crystal & space group & system & functional & remark & result & measured \\
\hline
Mo4W2Nb & C2/m & ε_[001] = -1.6%, uniaxial & r2SCAN & - & V/N 16 Å^3/atom & - \\
RuMnI6 & C2/m & - & PBEsol+DMFT & - & largest long-lived d-shell local moment in the paramagnetic state 4.798 μ_B; highest instantaneous on-site magnetic moment of the d electrons 4.818 μ_B & - \\
Ag2Pd9Cr & P4/mmm & non-spin-polarized & MVS & - & density of states N(E) averaged over approximately EF ± 0.4 eV 1.273 states/eV per atom & - \\
GaAlSSe2 & P1 & - & HSE06 & - & enthalpy of formation -0.9 eV atom⁻¹ & - \\
tetradymite-type Sb2SeTe2 & R-3m & - & HISS+SOC & doubtful: so small a gap may close between the k-points & computed bandgap energy 0.0 eV & band gap 0.34 eV (296 K, optical transmission) \\
Co3Ga2Zn2 & R-3m & - & r2SCAN & - & V/N 13 Å^3/atom & - \\
NbTaS5 & Immm & - & r2SCAN & - & enthalpy of formation -0.7 eV atom⁻¹ & - \\
SnTe3 & Cmcm & - & SevenNet-0 (machine-learned potential) & doubtful: it includes the strain energy of another functional's geometry & enthalpy of formation -0.1 eV atom⁻¹ & - \\
CuSbTe2 & Amm2 & - & HSE06 & doubtful: it includes the strain energy of another functional's geometry & enthalpy of formation 0.0 eV atom⁻¹ & - \\
1T-PdSe2 & - & - & PBEsol & - & power reflection coefficient at 589 nm 74.59 %; refractive index n (λ = 589 nm) 2.220; extinction coefficient at 589 nm 4.957; refractive index n (λ = 193 nm) 1.614; extinction coefficient at 193 nm 1.065 & - \\
B7N4P3 & I-4m2 & ε_[100] = +1%, uniaxial & HSE06 & - & unit-cell edge length c 27.92 Å; density ρ 3.292 g/cm^3; average nearest-neighbor distance 1.723 Å; min. B–1NN distance 1.648 Å; d_max from B to its first coordination shell 1.854 Å; average transverse strain -0.139 % & - \\
Al4Ni3Pt & Im-3m & - & MACE-MPA-0 (machine-learned potential) & - & enthalpy of formation -0.7 eV atom⁻¹ & - \\